compound & space group & functional & result & lab value \\
\hline
TmAgSe2 & P212121 & DFT (PBEsol) & unit-cell parameter a 4.179 Å; cell length b 6.564 Å; lattice constant c 13.64 Å; calculated density 7.718 g/cc; average nearest-neighbour interatomic distance 2.681 Å; smallest interatomic separation 2.630 Å & density = 7.35 g/cm³ (orthorhombic, AgErSe2 type, X-ray density) \\
ScAuSn & P-62m & r2SCAN meta-GGA & average volume per atom 21 Å³ per atom & ScAuSn (F-43m): volume = 22.04 Å³/atom (diffraction) \\